Simulation summary

Compound	Symmetry	System	Method	Remark	Result	measured
O3-NaScO₂	-	-	diffusion Monte Carlo on cohesion (with LDA's fixed nodes, against r2SCAN)	-	DMC correction to E_coh -0.01 eV atom⁻¹	-
Ti₂Fe₄Al₃	No. 164	-	r²SCAN	-	ρ 5.87 g cm⁻³; energy relative to competing phases 22 meV atom⁻¹; cohesive energy 4.61 eV atom⁻¹; DOS(E_F) 0.17 per eV per atom	-
Th₄Ge₃Se	No. 139	-	r²SCAN	-	cell volume per atom 27.9 Å³/atom	-
SrGe2	Pnma	-	r²SCAN	-	ρ 4.77 g cm⁻³; energy relative to competing phases 17 meV atom⁻¹; cohesive energy 3.74 eV atom⁻¹	-
hexagonal antiperovskite Ba₃SbN	-	(101̄0) surface plane	r2SCAN+rVV10	-	specific surface energy 0.56 J m-2	-
Fe₈Ga	No. 148	double counting: fixed, bands: r2scan, kelvin: 600	r2SCAN+DMFT at 600 K with a fixed double counting	-	smaller of the magnetic-ion shares of the valence and conduction band edge states in DMFT, taken as 0 when no gap exists or a wide band sets it 0.00 %	-
BaAu₅	No. 191	-	r²SCAN	-	ρ 13.96 g cm⁻³; energy relative to competing phases -39 meV atom⁻¹; cohesive energy 3.68 eV atom⁻¹; DOS(E_F) 0.48 per eV per atom	-
Mg₃BN₃	No. 194	-	HSE	-	theoretical bandgap energy 2.53 eV	-
ZnBeGe₂N₄	No. 31	-	r²SCAN	-	modulus of rigidity 128.2 GPa; elastic modulus (E) 316 GPa	-
LiPH₂Se₂	No. 12	(001) surface plane	r²SCAN	-	ionization potential (IP) 5.34 eV	-
PoO₂	No. 225	-	the RPA on a second structure type (on r2SCAN's orbitals)	-	RPA relative energy of the rutile structure 48 meV atom⁻¹; absolute RPA energy difference from the rutile structure 48 meV atom⁻¹	-
Li2B12H12	Fm-3	-	r²SCAN	-	ρ 1.05 g cm⁻³; energy relative to competing phases 52 meV atom⁻¹; cohesive energy 4.36 eV atom⁻¹	Li2B12H12 (cubic, Pa-3): density = 1.178 g/cm³ (X-ray density, powder X-ray diffraction)
Zr₂TiN	No. 71	-	r²SCAN	-	modulus of rigidity 78 GPa; elastic modulus (E) 199 GPa	-
ZrFe6Ga6	Immm	-	r²SCAN	-	ρ 7.75 g cm⁻³; energy relative to competing phases -27 meV atom⁻¹; cohesive energy 4.17 eV atom⁻¹; DOS(E_F) 0.37 per eV per atom	-
pyrochlore Y₂Ti₂O₇	-	-	G0W0 from r2SCAN	-	smallest direct energy gap from single-shot GW with r²SCAN orbitals and eigenvalues 4.90 eV; offset of the smallest direct gap above the band gap in G0W0 starting from r2SCAN 0.03 eV	-
Li2Ni3F8	P4332	couplings: orders-hse06, transition: Curie, tesla: 5	classical Monte Carlo in a field (on HSE06's couplings and r2SCAN+U's moments)	-	maximum magnetic entropy change for a field change of 5 T 40.8 J/(kg K); peak magnitude of ΔS_M per unit volume for μ₀ΔH = 5 T 158.6 mJ/(cm³ K)	-
BaBeSiO4	Cm	-	r²SCAN	-	modulus of rigidity 34 GPa; elastic modulus (E) 91 GPa	-
TmMgZn	P-62m	-	r2SCAN+rVV10	-	formation energy from the elements -0.29 eV atom⁻¹	-
MnFeCo₂	No. 225	(110) surface plane	r²SCAN	-	specific surface energy 2.58 J m-2	-
Li₂CaI₄	No. 65	(110) surface plane	r2SCAN+rVV10	may be polar	specific surface energy 0.51 J m-2	-
LiCr₂Mo₃O₁₂	No. 2	-	r2SCAN+DMFT at 600 K	-	smaller of the magnetic-ion shares of the valence and conduction band edge states in DMFT, taken as 0 when no gap exists or a wide band sets it 0.00 %	-
Sr5Cu2O8	I4/mmm	-	r²SCAN	-	formation energy from the elements -2.27 eV atom⁻¹	-
Na₅Ca₂Al(PO₄)₄	No. 9	-	r²SCAN	-	net magnetic moment μ 0.00 Bohr magnetons per atom	-
defect chalcopyrite HgGa₂Te₄	No. 82	-	r2SCAN+rVV10	-	formation energy from the elements -0.35 eV atom⁻¹	-
paraelectric SbSI	-	-	HSE	-	theoretical bandgap energy 2.27 eV	optical gap = 1.95 eV (paraelectric, 300 K, optical absorption edge)
Mn₆CoRu	No. 65	without spin polarization	r²SCAN	-	ρ 9.39 g cm⁻³; cohesive energy 3.31 eV atom⁻¹; DOS(E_F) 1.286 per eV per atom	-
TeSe	No. 1	-	a photovoltaic cell's simulation (drift-diffusion, with HSE06's gap and AMSET on r2SCAN's bands)	-	power conversion efficiency under 520 nm laser illumination 18.0 %; J–V curve fill factor at a laser wavelength of 520 nm 75 %; zero-bias spectral responsivity (SR) at a laser wavelength of 520 nm 419 mA/W; open-circuit voltage under 520 nm laser illumination 0.57 V	-
SrPt2O6	P-31m	-	r²SCAN	-	cell volume per atom 14.1 Å³/atom	-
La₂Co₂Ag	No. 127	-	r²SCAN	-	formation energy from the elements 0.03 eV atom⁻¹	-
Fe15GaGe4	R-3m	-	r²SCAN	-	first-stage gravimetric S uptake capacity 2.7 %	-
Th₂Fe₁₇	No. 166	-	r²SCAN	-	cell volume per atom 14.1 Å³/atom	volume = 13.95 Å³/atom (diffraction)
Nb2B3	Cmcm	-	r²SCAN	-	ρ 7.18 g cm⁻³; energy relative to competing phases -7 meV atom⁻¹; cohesive energy 7.08 eV atom⁻¹; DOS(E_F) 0.27 per eV per atom	-